First-principles data

CaHf2MgO6 (space group Pmc2_1), Cu_{i} center by r²SCAN, against HSE06's band edges => donor ionization energy 1.64 eV, acceptor ionization energy ΔE_A from the valence band edge 4.68 eV, ionization energy of the deepest defect level, measured from the nearer band edge 1.97 eV
GdO12Sc3Y2 (space group P1) by DFT-r2SCAN => volume per atom 12 Å^3/atom
LaI2Cl (space group P21/m), (101) surface by r²SCAN+rVV10 => surface energy 0.2 J/m²
InNb8O16Sr3 (space group P2_1/m) by r²SCAN, for its lowest face => E_surf 0.06 J/m², work function Φ 4.56 eV
Nb7V8AsO32 (space group P1) by r²SCAN+U (remark: the magnetic order is undecided) => magnetization M 0.1 Bohr magnetons per atom
ScFePt2 (space group I4/mmm), neutral Fe vacancy, Fe-rich by DFT-r2SCAN => formation energy E_f 0.6 eV
SeSiTe (space group Cc) by r²SCAN+rVV10 => shear modulus 14 GPa, modulus of elasticity 36 GPa
YOsIr (space group R-3m) by DFT-r2SCAN (remark: the magnetic order is undecided) => magnetization M 0.0 Bohr magnetons per atom
Tm7P3S6 (space group P-31m) by r²SCAN+rVV10 => volume per atom 23 Å^3/atom
LiBaSrOsO6 (space group F-43m) by DFT-r2SCAN => calculated density 6.79 g/cc, formation energy with respect to competing phases 12 meV per atom, cohesion energy 5.27 eV atom⁻¹
AlPoI (space group P21/c) by r²SCAN+rVV10 => E_form -0.5 eV atom⁻¹
NaO4SnY (space group Pnma) by DFT-HSE06 => theoretical energy band gap 4.6 eV
Os3Tc (space group P6_3/mmc) by DFT-r2SCAN => magnetization M 0.0 Bohr magnetons per atom
CaCs6Ge8(111) (space group Pa-3) by DFT-r2SCAN => E_vac − E_VBM 2.5 eV
CuGe2Hf2PS (space group P4/nmm) by DFT-PBEsol => volume per atom 16 Å^3/atom
B2HfNb (space group Cmcm) by DFT-r2SCAN => magnetization M 0.0 Bohr magnetons per atom
BaC2Hf8N8 (space group P2/m) by DFT-r2SCAN => theoretical energy band gap 0.0 eV
Al13Zn7Zr6(110) (space group Cmmm) by DFT-r2SCAN => surface energy 1.7 J/m²
La5Sc(031) (space group Cmcm) by DFT (LDA) => surface energy 1.0 J/m²
Hf7N7Te3 (space group P-3) by DFT-r2SCAN => E_form -1.6 eV atom⁻¹
Ba2BeN2O2Si (space group Pmna) by r²SCAN+rVV10 => volume per atom 14 Å^3/atom
Ga31O48Zr (space group Cm) by DFT-r2SCAN => bulk modulus K 178 GPa
Ag2InAlTe4 (space group I-4) by r²SCAN+rVV10 => bulk modulus K 47 GPa
Cu2O11Ti5 (space group P-1) by r²SCAN+U => calculated density 3.86 g/cc, formation energy with respect to competing phases 66 meV per atom
CuNi12RbSb2Zn9 (space group Pmm2) by DFT-r2SCAN => calculated density 7.93 g/cc, formation energy with respect to competing phases 43 meV per atom, cohesion energy 3.36 eV atom⁻¹, D(E_F) 0.41 per eV per atom
Li11GaMo6O24 (space group P1) by DFT-HSE06 => E_form -2.1 eV atom⁻¹
AsMg3O16S3Y (space group P-4m2) by a hybrid's calculation of manganese's light (HSE06 ΔSCF on r²SCAN+U's structure, scaled to measurement) => emission energy E_em of Mn²⁺ 2.58 eV
O8Sn3Zr(110) (space group P-42_1m) by DFT-r2SCAN => E_vac − E_VBM 7.6 eV
tetragonal O3SnSr(100) (space group I4/mcm) by DFT-r2SCAN => surface energy 1.4 J/m²
AuLa2NaO6 (space group P2_1/c) by HSEsol => theoretical energy band gap 3.7 eV
HgBe7Te8 (space group C2) by DFT-r2SCAN => shear modulus 37 GPa, modulus of elasticity 90 GPa
Co2GeHf (space group Fm-3m), neutral V_{Co} center by r²SCAN with the RPA's correction => formation energy of a neutral Co vacancy including the random phase approximation correction 0.07 eV